Formula  Space group  measured  Theory  Average volume per atom [Å3/atom]
cubic germanium(II) telluride  Fm3̄m, cubic  volume 27.16 Å³/atom (diffraction)  PBEsol  25.7
ordered Sn₀.₅Ge₀.₂₅Si₀.₂₅  P3m1, trigonal  -  PBE  28.8
SnPbAl4O8  Pm  -  PBEsol  14.1
zinc telluride  P6₄22, hexagonal  ZnTe (F-43m): volume 28.08 Å³/atom (diffraction)  MACE-MPA-0 (machine-learned potential)  26.6
CsSbO₃  Pm3̄m, cubic  -  BLYP  15.8
TiCoNi2Al2  P3m1  -  PBE  12.4
diamond-cubic germanium  -  volume 22.63 Å³/atom (298 K, diffraction)  LDA  21.8
CdHg2Zn2Te5  Imm2  -  Stillinger-Weber (force field)  31.5